We ran HSE on a (010)-oriented surface of CsRbTlBi in Imm2 (film 15.7 angstroms in thickness) and found that its theoretical direct gap Eg,dir is 0.541 eV.

We ran DFT-LDA on a sheet of HfSeH2 in R-3m (2 layers) and found that its theoretical direct gap Eg,dir is 0.759 eV.

We ran HSE on the (100) surface of alpha-V2O5 in Pmmn (3.5 Å film) and found that its theoretical direct gap Eg,dir is 4.604 eV. In the lab, bulk V2O5 (Pmmn) shows a smallest direct gap of 2.3 eV (powder, diffuse reflectance).

When a (100)-oriented surface of PdTl₂Br₂Cl₄ in I4/mmm (film 10.4 angstroms in thickness) is calculated with r²SCAN, the theoretical direct gap Eg,dir is 1.031 eV.

When ordered Mg₀.₅Zn₀.₅O in P4̄m2 is calculated with HSE, the theoretical direct gap Eg,dir is 3.434 eV. In experiments on Mg0.5Zn0.5O (alloy, P63mc), the band gap is 4.5 eV (film).

We ran TASK on BiSb3S2Te4 in Pm and found that its theoretical direct gap Eg,dir is 0.859 eV.

We ran GGA-PBEsol on a (010)-oriented surface of HfO₂ in Pbcn (film 11.4 angstroms in thickness) and found that its theoretical direct gap Eg,dir is 4.142 eV. Measurements on bulk HfO2 (monoclinic, P21/c) find a smallest direct gap of 5.61 eV (powder, 300 K, diffuse reflectance).

When the (11-20) surface of InAlSb2 in R3m (11.2 Å film) is calculated with HSE06@PBE, the theoretical direct gap Eg,dir is 1.240 eV.

We ran HSEsol on In₂GaAs₂Sb in I4̄m2 and found that its theoretical direct gap Eg,dir is 0.173 eV.

We ran r²SCAN+D3(BJ)-ATM on a (100)-oriented surface of ordered In₀.₅Ga₀.₅As in P4̄m2 (film 14.5 angstroms in thickness) and found that its theoretical direct gap Eg,dir is 0.908 eV. Measurements on bulk In0.5Ga0.5As (alloy, F-43m) find a band gap of 0.75 eV.

We ran HSE on a (100)-oriented surface of Ba₂CdBi₂ in Cmc2₁ (film 10.0 angstroms in thickness) and found that its theoretical direct gap Eg,dir is 0.795 eV.

When a (100)-oriented surface of ordered Cd₀.₄Hg₀.₄Zn₀.₂Se in I4̄m2 (film 6.4 angstroms in thickness) is calculated with HSE, the theoretical direct gap Eg,dir is 1.600 eV.